Within DFT (r2SCAN), a (010) slab of orthorhombic Cu7Zn2Ga2 in Imm2, no. 44 (film thickness 5.4 Å) is found to have a ⟨d_NN⟩ of 2.452 angstrom, a height difference between the highest and lowest nuclei in the film of 4.319 angstrom and a minimum atomic pair distance r_min of 2.428 angstrom.

Within BEEF-vdW, the (100) surface of Hf3Si2 in P4/mbm (10.5 Å film) is found to have a work function φ of 4.04 eV.

BaPbRu2O6 in P3m1 was studied in DFT (r2SCAN), where its DOS within ~0.4 eV of E_F equals 0.572 states/eV per atom.

Mg5Zn in P4/mmm was studied in rev-vdW-DF2, where its DOS within ~0.2 eV of E_F equals 0.397 states/eV per atom.

The (10-10) surface of CuIn in P6/mmm (6.1 Å film) was studied in WC (remark: doubtful), where its DOS within ~0.2 eV of E_F equals 0.439 states/eV per atom.

Within MACE-MPA-0 (machine-learned potential), monoclinic Ba2Cu3AgO4 in C2/m, no. 12 is found to have a transverse acoustic velocity v_T in polycrystalline form of 1.668 km/s and an elastic-constant Debye temperature T_D of 215.5 K.

Within MS-PBEl, a neutral Ir-on-Mg antisite in MgFeIr2 in Fm-3m (32-atom cell) is found to have a DOS within ~0.4 eV of E_F of 0.529 states/eV per atom, a spin polarization P close to the Fermi level of 25.67 %, a total magnetic moment per cell of 34.52 μ_B and a largest atomic spin magnetic moment of 3.375 μ_B.

A germanium dopant on an indium site in tetragonal La2Sc2In2O in I4/mmm, no. 139 (substituted fraction x = 1/10) was studied in hybrid DFT (HSE06), where its DOS within ~0.4 eV of E_F equals 0.482 states/eV per atom.

Within PET-MAD-S 1.6 (machine-learned potential), monoclinic Nb5V in C2/m, no. 12 (remark: without LO-TO splitting) is found to have a maximum zone-center phonon frequency (no LO-TO splitting) of 214 cm⁻¹.

A hafnium dopant on a copper site in CuMoO4-III (substituted fraction x = 1/4) was studied in WC (remark: not the ground state), where its total magnetic moment per cell equals 1 μ_B and its largest atomic spin magnetic moment equals 0.257 μ_B.

Within DFT-PBEsol, the (10-11) surface of Ir2Cu3 in R-3m (6.9 Å film) is found to have a DOS within ~0.2 eV of E_F of 0.728 states/eV per atom.

In2Ga2TeS3 in Fmm2 was studied in MS1, where its cell volume per atom equals 26.3 Å³ per atom.

Within DFT (r2SCAN), monoclinic Mg3Al2SiO8 in Cm, no. 8 is found to have a m_e* of 0.38 mₑ.

As measured, GaP (P63mc) has a band gap of 2.19 eV (nanostructure, film, 10 K, photoluminescence excitation). Within hybrid DFT (HSE06), a calcium dopant on a gallium site in wurtzite GaP (substituted fraction x = 1/18) (remark: doubtful: the k-mesh, or the interpolation on it, may be too coarse) is found to have a calculated largest energy gap near the Fermi level of 1.728 eV.

Within N12, a neutral vacant ytterbium site (14-fold site) in tetragonal Yb5Cu2Cd in I4/mcm, no. 140 (periodic cell with 32 atoms) (remark: doubtful) is found to have a DOS within ~0.4 eV of E_F of 0.576 states/eV per atom.

Neutral silver on the germanium site in tetragonal AuAg2GeSe4 in I-4, no. 82 (periodic cell with 32 atoms) was studied in DFT (r2SCAN), where its average outward displacement of the defect's nearest neighbors equals 0.140 angstrom and its maximum host-atom displacement Δr_max equals 0.280 angstrom.

A copper dopant on a cadmium site in orthorhombic Mg3CdO4 in Pmn2_1, no. 31 (substituted fraction x = 1/4) was studied in DFT-PBEsol, where its ΔE_sub equals 1.94 eV.

A neutral Ti-on-Cu antisite in TiRhCuSn in F-43m (32-atom cell, from the pure elements) was studied in DFT (r2SCAN), where its defect formation energy equals -0.53 eV.

Within DFT-PBEsol, rhombohedral CsScS2 in R3m, no. 160 is found to have a G_VRH of 28.92 GPa, a Hill Young's modulus E_H of 72.83 GPa, a c11 of 87.33 GPa, a c12 of 30.63 GPa and a c13 of 26.21 GPa.

Within DFT (LDA), monoclinic Sn2SiGeN4 in Cm, no. 8 is found to have a calculated E_gap of 0.80 eV.

Within DFT-PBEsol, a neutral Cr-on-Si antisite in CrSi2 in Fddd (36-atom cell, Si-rich) is found to have a defect formation energy of 2.94 eV.

Within DFT (LDA), the (11-20) surface of CdHgO2 in R-3m (7.0 Å film) is found to have an ionisation energy of 5.53 eV.

A manganese dopant on a nickel site (site 3 of 3) in trigonal IrCo8Ni3 in P3m1, no. 156 (16.7% Mn substitution) was studied in EV93, where its DOS within ~0.4 eV of E_F equals 1.045 states/eV per atom, its spin polarization P close to the Fermi level equals -52.37 %, its total magnetic moment per cell equals 34.83 μ_B and its largest atomic spin magnetic moment equals 2.945 μ_B.

The (110) surface of EuIn4 in C2/m (8.8 Å film) was studied in DFT-PBEsol (remark: doubtful), where its DOS within ~0.2 eV of E_F equals 0.804 states/eV per atom.